DFT results

wurtzite AlN [P63mc], +1% biaxial strain in the (10-10) plane, other dimensions held
functional: PBEsol
CBM effective mass: 0.29 mₑ

cubic sodium hydride [Fm-3m, no. 225], pressure: 12 GPa
functional: PBE0@PBE
computed E_g (direct): 7.277 eV

hexagonal cadmium sulfide [P63/mmc, no. 194]
functional: PBEsol on HSE06 bands+SOC
isotropically averaged electron mobility μ_e at room temperature: 456.1 cm²/Vs
300 K electron mobility parallel to the basal plane: 462.7 cm²/Vs
electron mobility along the c axis at room temperature: 443.0 cm²/Vs
300 K hole mobility μ_p, avg. over crystal directions: 17.35 cm²/Vs
basal-plane hole mobility at room temperature: 20.08 cm²/Vs
out-of-plane (c-axis) hole mobility at room temperature: 11.90 cm²/Vs
expt.: CdS (P63mc): electron mobility = 0.035 m²/(V s), electron mobility = 265 cm²/(V s) (in the basal plane, 295 K, drift mobility, time of flight), electron mobility = 0.034 m²/(V s), or 340 cm²/(V s) (300 K, pure), hole mobility = 0.005 m²/(V s) (300 K, pure), hole mobility = 15 cm²/(V s) (in the basal plane, 295 K, drift mobility, time of flight); CdS (wurtzite, P63mc): hole mobility = 50 cm²/(V s) (300 K)

low-temperature LaIr2Si2
functional: PBE
density of electronic states g(E) within roughly 0.2 eV on either side of the Fermi level: 0.385 states/eV per atom

Ti3Ni2 [P-3m1]
functional: PBE
density of electronic states g(E) within roughly 0.2 eV on either side of the Fermi level: 1.235 states/eV per atom
electron spin polarization in an energy window around E_F: 21.82 %
largest atomic spin magnetic moment: 0.693 Bohr magnetons

cubic GeCoSi [F-43m, no. 216]
functional: PET-OMat-S (machine-learned potential)
remark: without LO-TO splitting
highest optical phonon frequency at Γ: 287 cm^-1

cubic distrontium silicide [Fm-3m, no. 225]
functional: WC
computed energy band gap: 0.25 eV

tetragonal NiAgRu2 [P4/mmm, no. 123]
functional: PBEsol
ρ: 11.41 g/cm³
mean nearest-neighbour (NN) spacing: 2.582 Å
unit-cell parameter a: 3.652 Å
lattice parameter c: 4.023 Å
mean bond length between the Ru site and its 12 nearest neighbours: 2.672 Å

rhombohedral sodium azide, uniaxially strained by +3% along [0001], zero transverse strain
functional: LDA
harmonic mean of the directional hole effective masses: 2.089 mₑ
E_strained − E_unstrained: 3.935 meV atom⁻¹
axial stress under uniaxial loading (tensile positive): 3.453 GPa

Cu [Fm-3m], +2% uniaxial strain along [111]
functional: GFN1-xTB (tight binding)
V/N: 14.0 Å3/atom
expt.: unstrained Cu (Fm-3m): volume = 11.50 Å³/atom (diffraction)

rhombohedral HgZnSSe [R3m, no. 160]
functional: r²SCAN+rVV10
remark: doubtful: the gap is so narrow that the bands may be inverted
CBM effective mass: 0.04 mₑ

tetragonal Hf2Ge [I4/mcm, no. 140], ε_biax = -0.75% in the (001) plane
functional: PW91
density of electronic states g(E) within roughly 0.2 eV on either side of the Fermi level: 0.388 states/eV per atom